DFT results

Formula	Symmetry	Case	Theory	Result	expt.
CoCuAl2	Cmme	+1.5% (001) biaxial strain	GGA-PBE	density of electronic states g(E) within roughly 0.2 eV on either side of the Fermi level 0.128 states/eV per atom; energy relative to the unstrained structure 5.371 meV atom⁻¹	-
LaPb3	Pm-3m	-	GGA-PBEsol	cell volume per atom 29.1 Å³ per atom	volume 29.52 Å³/atom (diffraction)
CuAu-ordered In0.5Ga0.5P	-	-	HSE06@PBE	theoretical lowest direct band-gap energy E_dir 1.483 eV	In0.5Ga0.5P (alloy, F-43m): band gap 1.9 eV (295 K)
BaMgS2	R-3m	-	r2SCAN+D3(BJ)	electron effective mass m* 0.45 mₑ	-